Simulation summary

compound, symmetry, case, theory, result, experiment
WMo2, P-3m1, "(0001) surface, 5.4 Å film", DFT-r2SCAN, E_vac − E_F 3.95 eV, -
CdNi3O4, -, atomically thin sheet, DFT-PBE, N(E) within ~0.4 eV of E_F 0.701 states/eV per atom; spin polarization near E_F -55.89 %; maximum local spin moment 0.998 Bohr magnetons, -
MoCrC2, "P63/mmc, #194", "neutral molybdenum-on-chromium antisite defect (Mo(Cr)), supercell of 32 atoms", r2SCAN+rVV10, N(E) within ~0.4 eV of E_F 0.353 states/eV per atom, -
InGa2As3, P3m1, "(11-20) surface, 8.2 Å film", PET-MAD-S 1.6 (machine-learned potential), γ_surf 0.58 J/m^2, -
Hf4C3N, Pm-3m, "Se substituting for C, 1 in 12", DFT (LDA), N(E) within ~0.4 eV of E_F 0.197 states/eV per atom, -
(110)-oriented Ta2WRu surface, "P4/mmm, #123", 4.5 Å slab, WC, E_vac − E_F 4.29 eV, -
NiAl2, "P-3m1, #164", "aluminum-site germanium (Ge(Al)), sublattice concentration 1/18", DFT (LDA), N(E) within ~0.4 eV of E_F 0.409 states/eV per atom, -
AlGaSb2, "P-4m2, #115", -, DFT-PBEsol, density 4.878 g/cm3; average nearest-neighbor distance 2.656 angstrom; average bond length from Ga to its 4 closest atoms 2.653 angstrom; average bond length from Al to its 4 closest atoms 2.665 angstrom, -
(11-20)-oriented WC-type tantalum carbide surface, -, 10.6 Å slab, PET-MAD-S 1.6 (machine-learned potential), γ_surf 2.79 J/m^2, TaC (phase not stated): mean surface energy = 1.29 J/m² (1373 K)
RbC2N3, Pbcm, -, DFT-PBEsol, a 8.548 angstrom; length of lattice vector b 6.502 angstrom; density 2.382 g/cm3; average nearest-neighbor distance 1.488 angstrom; shortest interatomic contact 1.177 angstrom, "a = 8.561, b = 6.617, c = 7.651 Å (powder X-ray diffraction, on the paper's own axes)"
GeSSe, "Cc, #9", -, DFT-PBEsol, a 8.037 angstrom; length of lattice vector b 8.108 angstrom; c-axis lattice parameter 6.046 angstrom; lattice angle β of the conventional cell 129.9 °, -
lead telluride, -, atomically thin sheet, DFT-PBEsol, CBM depth below vacuum 3.37 eV, -